DFT results

With PBE0, we obtain for Mn2Ta in P6_3/mmc a V/N of 16.0 Å³/atom. Experimentally, it has a volume of 13.26 Å³/atom (diffraction).
Calculations on EuKS4Si in P2_1 with HSE06+D3 yield a V/N of 23.6 Å³/atom. In experiments on EuKS4Si (P21), the volume is 24.64 Å³/atom (170 K, diffraction).
With vdW-DF-cx, we obtain for B3Cd4O10Y in Cm a V/N of 11.8 Å³/atom. In experiments on it, the volume is 11.94 Å³/atom (293 K, diffraction).
Calculations on Nb2O15Pb2Se4 in C2/c with DFT (r2SCAN) yield a V/N of 15.8 Å³/atom. In the lab, Nb2O15Pb2Se4 (C2/c) shows a volume of 15.45 Å³/atom (293 K, diffraction).
With DFT (PBE), we obtain for 3R-Cl2Zr a V/N of 25.3 Å³/atom. Measurements on it find a volume of 21.33 Å³/atom (diffraction).
Calculations on BrLaO in P4/nmm with DFT (LDA) yield a V/N of 20.0 Å³/atom. As measured, it has a volume of 21.07 Å³/atom (diffraction).
With DFT (LDA), we obtain for ClInS4Sb2 in C2/m a V/N of 22.8 Å³/atom. Experiment gives it a volume of 24.32 Å³/atom (293 K, diffraction).
Calculations on A-type O3Pr2 in P-3m1 with r2SCAN+D3 yield a V/N of 15.8 Å³/atom. Measurements on O3Pr2 (P321) find a volume of 15.40 Å³/atom (diffraction).